PBEsol, at 300 K with vibrations predicts that full-Heusler Mn2TiSi has a V(300 K) from PBEsol including phonons of 11.76 Å^3/atom.
PBEsol, at 300 K with vibrations predicts that zircon-type NbBO4 has a V(300 K) from PBEsol including phonons of 8.91 Å^3/atom. Experimentally, it has a volume of 8.81 Å³/atom (diffraction).
PBEsol, at 300 K with vibrations gives Ag4 Zn1 (I4/m, No. 87) a V(300 K) from PBEsol including phonons of 16.42 Å^3/atom.
PBEsol, at 300 K with vibrations predicts that α-TbB3O6 has a V(300 K) from PBEsol including phonons of 9.66 Å^3/atom. Experimentally, TbB3O6 (C2/c) has a volume of 9.72 Å³/atom (293 K, diffraction).
PBEsol, at 300 K with vibrations gives delafossite CuGaO2 (R-3m, No. 166) a V(300 K) from PBEsol including phonons of 11.02 Å^3/atom. Experimentally, it has a volume of 11.32 Å³/atom (diffraction).
PBEsol, at 300 K with vibrations predicts that Al2 Cd1 S4 (Imma, No. 74) has a V(300 K) from PBEsol including phonons of 23.71 Å^3/atom. In experiments on Al2 Cd1 S4 (I-4), the volume is 22.82 Å³/atom (diffraction).